Calculated properties

Ba2Au4Zn3Bi (space group P-4m2) / r2SCAN meta-GGA / V/N 24.1 A^3/atom
BaAs (space group Immm) / r2SCAN+rVV10 / V/N 37.6 A^3/atom
Ba4HfS6 (space group R-3c) / r2SCAN+rVV10 / V/N 28.2 A^3/atom
Y4SbTe7 (space group P-4m2) / r2SCAN+rVV10 / V/N 28.7 A^3/atom
KAgMg2Cl6 (space group C2/c) / r2SCAN+rVV10 / V/N 27.8 A^3/atom
Ru3PtGa4 (space group Pmmm) / r2SCAN meta-GGA / V/N 13.7 A^3/atom
La4RuIr (space group C2/c) / r2SCAN meta-GGA / V/N 31.3 A^3/atom
Sr2AuSn (space group P21/m) / r2SCAN meta-GGA / V/N 32.4 A^3/atom
Pd2RhO6 (space group P42/mnm) / r2SCAN meta-GGA / V/N 10.6 A^3/atom
LaFeO3 (space group P4mm) / r2SCAN+U / V/N 12.1 A^3/atom; vs measured: LaFeO3 (Pnma): volume = 12.14 Å³/atom (275 K, diffraction)
ordered Mg2.5Zn0.5In (space group I4/mmm) / r2SCAN meta-GGA / V/N 21.4 A^3/atom
Y3Sc4Pd4 (space group Immm) / r2SCAN meta-GGA / V/N 22.3 A^3/atom
Sr6SbSe4 (space group Cmcm) / r2SCAN+rVV10 / V/N 33.0 A^3/atom
Y2Mg6Zr (space group P6/mmm) / r2SCAN meta-GGA / V/N 24.8 A^3/atom
Zr4Zn2O (space group C2/m) / r2SCAN meta-GGA / V/N 17.5 A^3/atom
Na2ScInSe4 (space group P2/m) / r2SCAN meta-GGA / V/N 23.6 A^3/atom
Fr2U3S6 (space group C2/m) / r2SCAN+rVV10 / V/N 33.2 A^3/atom
Ca3Ag2Ga9 (space group Immm) / r2SCAN meta-GGA / V/N 19.2 A^3/atom
LiLa2Ir4Ge3 (space group P-4m2) / r2SCAN meta-GGA / V/N 18.4 A^3/atom
KPdCl2F (space group P4/mmm) / r2SCAN meta-GGA / V/N 20.9 A^3/atom
CsRb2Ag2Cl7 (space group I4/mmm) / r2SCAN+rVV10 / V/N 28.1 A^3/atom
La6GeAs3P2 (space group C2/m) / r2SCAN+rVV10 / V/N 29.0 A^3/atom
ordered AuIn1.5Al0.5 (space group P-4m2) / r2SCAN meta-GGA / V/N 22.2 A^3/atom
Ba2Zn4In3Ge (space group P-4m2) / r2SCAN meta-GGA / V/N 24.7 A^3/atom